Simulation summary

Calculations on Al2 P1 Sb1 (R3m, no. 160) (sheared by +3.6% between the [1-100] and [11-20] axes) with GGA-PBEsol yield a strain-induced change in total energy of 3.826 meV/atom and a shearing stress (τ) of 1.388 GPa.

Calculations on stannite copper zinc tin selenide (under an applied pressure of 4 GPa) with MACE-MPA-0 (machine-learned potential) yield a minimum optical phonon frequency ω_min at the Γ point (imaginary modes negative) of 49.29 cm^-1.

With GGA-PBEsol, we obtain for Ge3 Ti2 V3 (P63/mcm, no. 193) a D_calc of 6.639 g/cm3, a mean nearest-neighbor separation of 2.488 Å, a cell parameter a of 7.307 Å, a c-axis lattice parameter of 5.046 Å and a ⟨dNN⟩ (V site, 15-fold coordination) of 2.938 Å.

With GGA-PBEsol, we obtain for Nb1 Si4 Ti1 (Amm2, no. 38) a volume per atom of 14.3 Å^3/atom.

Calculations on Al1 As1 B1 N1 (P-6m2, no. 187) (cell parameters taken from GaBNAs) with PBE+D3(BJ) yield a calculated electronic band gap of 0.63 eV.

Calculations on C3 Ge1 Si4 (Cm, no. 8) (+2% axial strain along [001] at fixed cross-section) with optB88-vdW yield a near-Fermi-level density of states (DOS, window half-width ≈ 0.2 eV) of 0.112 states/eV per atom.

Calculations on Be3 F9 Ni1 Rb1 (P-6c2, no. 188) with PBE+U yield a largest on-site spin moment of 1.860 Bohr magnetons.

Calculations on Ba2 O6 Ru1 Ta1 (P4/mmm, no. 123) with GGA-PBEsol yield a near-Fermi-level density of states (DOS, window half-width ≈ 0.2 eV) of 0.306 states/eV per atom, a spin polarisation of the electronic states near the Fermi level of -29.76 % and a largest on-site spin moment of 0.772 Bohr magnetons.

With GGA-PBE, we obtain for Mn1 Mo1 P3 Ta1 (R3, no. 146) a direction-averaged resistivity scaling figure of merit (ρ0λ) of 15.39 10⁻¹⁶ Ω m², a product of resistivity and electron mean free path in the ab plane of 19.39 10⁻¹⁶ Ω m² and a ρλ along the c-axis of 10.89 10⁻¹⁶ Ω m².

With MACE-MPA-0 (machine-learned potential), we obtain for Cr1 Hf1 N3 Zr1 (I4mm, no. 107) an incompressibility of 241 GPa.

With GGA-PBEsol, we obtain for Al1 B1 P2 (P3m1, no. 156) a near-Fermi-level density of states (DOS, window half-width ≈ 0.2 eV) of 0.298 states/eV per atom.

Calculations on VWN2 (Imm2) (+2% biaxial strain in the (010) plane) with GGA-PBEsol yield a volume per atom of 9.6 Å^3/atom.

Calculations on Ni3Sn4 (C2/m) (+1% uniaxial strain along [010], other dimensions held) with LDA yield a calculated electronic band gap of 0.00 eV. Experimentally, unstrained Ni3Sn4 (C2/m) has a band gap of 0 eV (metallic, no gap).

With MACE-MPA-0+D3(BJ) (machine-learned potential), we obtain for Ga3 In1 O6 (Cm, no. 8) a volume per atom of 11.6 Å^3/atom.

Calculations on rock-salt thallous iodide with revPBE yield a volume per atom of 49.4 Å^3/atom. In the lab, TlI (Pm-3m) shows a volume of 36.99 Å³/atom (diffraction).

With rev-vdW-DF2, we obtain for Bi2S3 (bismuth trisulfide) (R-3m, no. 166) ((0001) plane strained biaxially by -1.5%) a volume per atom of 25.7 Å^3/atom. Measurements on unstrained Bi2S3 (Pnma) find a volume of 24.91 Å³/atom (diffraction).

Calculations on Au1 Cs1 O2 (Cmcm, no. 63) with GGA-PBEsol yield a volume per atom of 24.0 Å^3/atom.

With r²SCAN, we obtain for Al1 Cu4 In3 O8 (P2/m, no. 10) (under an applied pressure of 4 GPa) an average electron effective mass of 0.52 m_e.

Calculations on Ge3 O8 Si1 (R-3, no. 148) (+1.6% axial strain along [1-100] at fixed cross-section) with GGA-PBEsol yield a mean nearest-neighbor separation of 1.863 Å, a smallest first-neighbour distance of germanium of 1.899 Å and a distance from germanium to the furthest atom in its first coordination sphere of 1.976 Å.

Calculations on CuAu-ordered AlGaN2 ((001) plane strained biaxially by -2%) with PET-MAD-S 1.6+D3(BJ) (machine-learned potential) yield a strain-induced change in total energy of 7.923 meV/atom and a mean in-plane stress (negative in compression) of -6.122 GPa.

With GGA-PBEsol, we obtain for Al1 Ge1 Mo1 (P3212, no. 153) ((0001) plane strained biaxially by -1.2%) a cell parameter a of 4.746 Å, a c-axis lattice parameter of 6.699 Å, a D_calc of 7.455 g/cm3, a mean nearest-neighbor separation of 2.616 Å, a smallest first-neighbour distance of germanium of 2.612 Å and a distance from germanium to the furthest atom in its first coordination sphere of 2.755 Å.

With GGA-PBEsol, we obtain for a 2D slab of Hf1 Se4 V1 a spin polarisation of the electronic states near the Fermi level of 72.18 % and a largest on-site spin moment of 1.164 Bohr magnetons.

With GGA-PBE, we obtain for Mn2 Ni1 S4 (Fd-3m, no. 227) a near-Fermi-level density of states (DOS, window half-width ≈ 0.4 eV) of 0.528 states/eV per atom, a spin polarisation of the electronic states near the Fermi level of -13.28 % and a largest on-site spin moment of 2.620 Bohr magnetons.

With WC, we obtain for In1 N4 Sc3 (Pm-3m, no. 221) a volume per atom of 11.6 Å^3/atom.

With GGA-PBE, we obtain for a 2D slab of Bi1 S1 Sc1 Te2 (remark: doubtful) a valence band maximum below the vacuum level of 5.86 eV.

Calculations on B1 N4 Sc1 Y2 (I4/mmm, no. 139) with SevenNet-l3i5 (machine-learned potential) yield a single-crystal elastic constant C44 of 83.87 GPa.

With r²SCAN, we obtain for germanium-II (remark: doubtful: it includes the strain energy of another functional's geometry) a total energy with respect to the P63/mmc structure of 344.5 meV/atom.

Calculations on Al1 Cu6 Ir1 (R-3m, no. 166) with WC yield a near-Fermi-level density of states (DOS, window half-width ≈ 0.2 eV) of 0.499 states/eV per atom.

Calculations on Li16 N8 O1 Sb2 (R-3, no. 148) with SevenNet-l3i5 (machine-learned potential) (remark: without LO-TO splitting) yield a maximum zone-center phonon frequency (no LO-TO splitting) of 700 cm^-1.

Calculations on CaTi2Pb2 (P4/nmm) with GGA-PBE (remark: doubtful: it includes the strain energy of another functional's geometry) yield an E_f of 0.16 eV atom⁻¹.

With r²SCAN, we obtain for wolframite nickel tungsten oxide (uniaxial strain ∥ [001]: +1.5%) a calculated electronic band gap of 1.49 eV. In experiments on unstrained NiWO4 (wolframite, P2/c), the band gap is 2.97 eV.

With GGA-PBEsol, we obtain for 4H-zinc(II) sulfide ((0001) plane strained biaxially by +0.8%) an ε(0) of 9.1. When unstrained ZnS (phase not stated) is measured, the static permittivity is 8.3 (300 K).